First-principles data

compound & symmetry & case & method & result & expt. \\
\hline
FeBiI & Pmn21 & - & GGA-PBEsol & net spin moment 0.5 μB/atom & - \\
LiMgH2 & P4/mmm & - & MACE-MPA-0 (machine-learned potential) & B0 33 GPa & - \\
WReS4 & - & sheet, +1% biaxial strain in its plane & GGA-PBEsol & density of states N(E) averaged over approximately EF ± 0.2 eV 0.501 states/eV per atom; energy difference ΔE with respect to the unstrained lattice 1.891 meV/atom; avg. in-plane σ2D (tension > 0) 1.159 N/m & - \\
ZnSnPAs & Pmm2 & [010] axis strained uniaxially by -0.5% & GGA-PBE & lowest zone-center optical phonon frequency (negative if imaginary) 65.72 cm^-1 & - \\
AlB2-type NbB2 & - & - & SCAN & E_f -0.7 eV atom⁻¹ & formation enthalpy = -219 kJ/mol (298 K, calorimetry) \\
Li4MoH4 & I4/m & - & DFT-LDA & density of states N(E) averaged over approximately EF ± 0.2 eV 0.264 states/eV per atom & - \\
GeSiO4 & Fmmm & at 8 GPa & GGA-PBEsol & electron effective mass m* 0.57 m0 & - \\
Sc3GaAlN5 & I4mm & ε_biax = +0.75% in the (001) plane & r²SCAN & ε⊥ (normal to the (001) plane) -0.531 % & - \\